First-principles data

crystal & space group & case & experimental value & method & remark & calculated energy band gap [eV] \\
\hline
vacancy-ordered double perovskite Cs2PtCl6 & Fm-3m, no. 225 & - & optical gap 2.16 eV (powder) & GW (G0W0@PBE) & - & 4.37 \\
Sr4CuCoN4 & C2/m, no. 12 & +1% biaxial strain parallel to (001) & - & GGA-PBE & doubtful: the gap is so narrow that the bands may be crossed or inverted & 0.13 \\